[G0W0 with spin-orbit coupling] GaAl3N4 in Pm: theoretical bandgap = 5.5 eV [measured: Al0.75Ga0.25N (alloy, wurtzite, P63mc): band gap = 5.25 eV (film, 300 K, deep-UV photoluminescence)]
[HSE06] chalcopyrite lithium indium diselenide in I-42d, No. 122: theoretical bandgap = 2.6 eV [measured: LiInSe2 (Pna21): band gap = 2.85 eV]
[DD-RSH-CAM with spin-orbit coupling] wurtzite magnesium telluride: theoretical bandgap = 4.0 eV [measured: band gap = 3.49 eV (β, wurtzite, direct)]
[HSE06] 2H-LiNbS2 in P63/mmc: theoretical bandgap = 1.1 eV